DFT results

Formula & Space group & System & Method & Remark & Result & experimental value \\
\hline
cubic Ba6N2BiAs & Fm-3m & - & PET-MAD-S 1.6+D3(BJ) (machine-learned potential) & - & elastic Debye temperature θ_D 226.6 K & - \\
Al3GaTeSeS2 & P1 & - & SevenNet-l3i5 (machine-learned potential) & - & polycrystalline shear wave velocity 2.122 km s⁻¹; elastic Debye temperature θ_D 235.9 K & - \\
tetragonal AlNiCu(100) surface & I4mm & 5.9 Å film & PBEsol & doubtful: it includes the strain energy of another functional's geometry & surface energy σ 2.11 J/m² & - \\
rhombohedral FeLa2LiO6 & R-3 & manganese replacing iron (MnFe), 1 in 4 & r²SCAN & - & a-axis lattice constant 5.459 angstrom; c 13.07 angstrom; ⟨d_NN⟩ (dopant site, 6-fold coordination) 1.859 angstrom; relative change in mean atomic volume 0.220 % & - \\
hexagonal ZnTe(10-10) surface & P6_3mc & 11.3 Å film & GLLB-SC & - & calculated minimum direct energy gap 2.561 eV & ZnTe (P63mc): band gap = 2.3 eV (nanostructure, micro-photoluminescence of single nanowires at room temperature) \\
trigonal GaSc2N3 & P-3m1 & neutral oxygen at an interstitial site (O_i), 24-atom cell & mBJ & - & calculated largest E_g near the Fermi energy 2.081 eV; calculated electronic gap between occupied and empty levels 2.081 eV & - \\
monoclinic TaLa2SbO8 & Cm & - & r²SCAN & doubtful: the cell and its end members may not have kept one structure & LaTaO4–LaSbO4 mixing energy (Cmc21 endmembers as reference) -1.082 meV/atom & - \\
rhombohedral Bi4Te2Se & R-3m & neutral selenium vacancy (VSe), 28-atom cell, from the pure elements & PBE+D3(BJ) & - & defect formation enthalpy ΔH_f 2.17 eV & - \\